First-principles data

[DFT (r2SCAN)] TiWNi6 [Pmm2], (001) surface: adsorption energy of whole H2O in r2SCAN = -0.56 eV
[HSEsol] triclinic Bi₈Al₁₆TeSe₃₁ [#1]: calculated band gap with spin-orbit coupling = 1.99 eV, density = 5.16 g/cm³, energy above competing phases = 5 meV/atom
[HSEsol] ZrGe2O6 [P-31m]: volume = 10 Å³/atom
[DFT (r2SCAN)] C40 CrSi2 [P6222]: electronic permittivity by r2SCAN = 26.78; vs experiment: electronic permittivity = 30 (optical reflectivity)
[DFT (r2SCAN)] triclinic Hf₇W(P₂O₇)₈ [#1]: volume = 15 Å³/atom
[DFT (r2SCAN)] trigonal K₂Cd₃GeP₄ [#164]: net moment = 0.0 μB/atom
[r2SCAN+U] Bi2Fe4O9 [Pbam]: energy of formation = -1.6 eV/atom
[hybrid DFT (HSE06)] tetragonal ZrNb₂N [#129]: calculated band gap = 0.0 eV
[r2SCAN+rVV10] orthorhombic NdSmTe₃ [#62]: density = 7.05 g/cm³, energy above competing phases = -6 meV/atom
[DFT (r2SCAN)] orthorhombic CaCu₂In [#51]: net moment = 0.0 μB/atom
[r2SCAN+rVV10] hexagonal Lu₅NiPb₃ [#193], (112̄0) face, spin-paired calculation: surface energy = 1.2 J/m2
[DFT (r2SCAN)] tetragonal Zr₂NiAl₈ [#123]: calculated band gap = 0.0 eV